Calculated properties

formula; space group; method; total magnetic moment per atom [μB per atom]; experimental value
Sr2ZnReO6; I4/m; r2SCAN; 0.10; -
FeCr2Te4; No. 12; r2SCAN; 1.40; -
Fr2AmO2F4; C2/m; r2SCAN; 0.33; -
LiNpRh2; No. 123; r2SCAN; 0.00; -
LaCo5Zn7; Imm2; r2SCAN; 0.55; -
Tl3TiCl6; No. 14; r2SCAN+U+rVV10; 0.10; -
CsBaMnO4; Pnma; r2SCAN+U; 0.29; -
MnPuCl6; No. 12; r2SCAN+U+rVV10; 0.00; -
Fe3Co; No. 12; r2SCAN; 2.45; Fe0.75Co0.25 (alloy, Im-3m): saturation moment per atom = 2.45 μB (magnetization)
K2BaNpTe4; P2/m; r2SCAN+rVV10; 0.00; -
Ti8Mo2Mn; No. 12; r2SCAN; 0.00; -
Sc6Co2Bi; No. 71; r2SCAN; 0.00; -
CoPa2S6; No. 14; r2SCAN; 0.11; -
CuCr4SnSe8; No. 216; r2SCAN; 0.85; -
Ce2AsI2; No. 164; r2SCAN+rVV10; 0.47; -
Sc12MgAl3; P4/mmm; r2SCAN; 0.43; -